CoTiGe (space group P-62m, no. 189) / r2SCAN / V/N 13.7 Å³ per atom
CaSnSiO5 (space group C2/c) / r2SCAN / V/N 12.2 Å³ per atom; vs experiment: volume 12.13 Å³/atom (300 K, diffraction)
Hf2CeO6 (space group Pmmn, no. 59) / r2SCAN+rVV10 / V/N 11.7 Å³ per atom
beta-PbLi (space group Pm-3m, no. 221) / r2SCAN / V/N 22.2 Å³ per atom; vs experiment: volume 21.84 Å³/atom (diffraction)